| Compound | Symmetry | lab value | Theory | Theoretical energy gap [eV] |
|---|---|---|---|---|
| Mg2HfV2O6 | Pnma | - | r²SCAN+U | 2.7 |
| PbNa$_3$Se | No. 166 | - | HSE06 with spin-orbit coupling | 0.5 |
| SnIn$_2$O$_4$ | No. 139 | - | r²SCAN+rVV10 | 1.2 |
| AlZnPO | No. 1 | - | r²SCAN+rVV10 | 0.1 |
| PtSi2As4 | P-3 | - | r²SCAN+rVV10 | 0.9 |
| InAlSb2 | P-4m2 | - | DD-r²SCANH with spin-orbit coupling | 1.1 |
| Ni$_2$Ba$_2$O$_5$ | No. 155 | - | HSE | 3.4 |
| CaFe3Ti4O12 | Im-3 | - | r²SCAN+U | 1.6 |
| MoB$_2$O$_6$ | No. 8 | - | r²SCAN | 3.4 |
| Ag2Bi2O3 | I4/mmm | - | r²SCAN+rVV10 | 0.0 |
| AlZn$_2$AgTe$_4$ | No. 121 | - | HSE | 2.1 |
| AuBa$_2$ | No. 123 | - | r²SCAN | 0.0 |
| MgHfS2 | P63/mmc | - | HSE | 0.7 |
| AgLi$_2$SiO$_4$ | No. 121 | - | HSE | 1.5 |
| BaGa4O7 | P-31c | - | r²SCAN | 3.8 |
| Cd2BeTe3 | Cmc21 | - | HSE | 2.3 |
| orthorhombic PdS$_2$ | No. 61 | band gap = 0.7 eV | HSE06 with spin-orbit coupling | 0.8 |
| Th$_2$GeTe | No. 166 | - | HSE | 0.0 |
| LaMn3AlN4 | P-1 | - | r²SCAN | 0.6 |
| SbB$_2$CO$_6$ | No. 1 | - | r²SCAN+rVV10 | 0.0 |
| TlIn5S8 | C2/m | - | r²SCAN | 2.1 |
| Zn$_3$MgSe$_4$ | No. 31 | - | HSE | 2.7 |
| CoFeMn$_2$ | No. 12 | - | r²SCAN | 0.0 |
| ilmenite-type BiNaO$_3$ | - | band gap = 2.6 eV | HSE | 2.6 |
| IrRuNiY | No. 8 | - | r²SCAN | 0.0 |
| zinc-blende GaP | No. 216 | band gap = 2.24 eV (sphalerite, 298 K) | HSE | 2.3 |
| FeNaO$_2$ | No. 198 | - | HSE | 3.9 |
| pyrochlore Ru$_2$Cd$_2$O$_7$ | - | - | HSE | 1.5 |
| GaVO3 | P63/mmc | - | HSE | 2.8 |
| Ba$_3$Li$_4$KH$_{11}$ | No. 19 | - | HSE | 2.4 |
| ZrCr$_2$NiO$_6$ | No. 7 | - | r²SCAN+U | 2.7 |
| FeGe$_4$As | No. 156 | - | r²SCAN | 0.0 |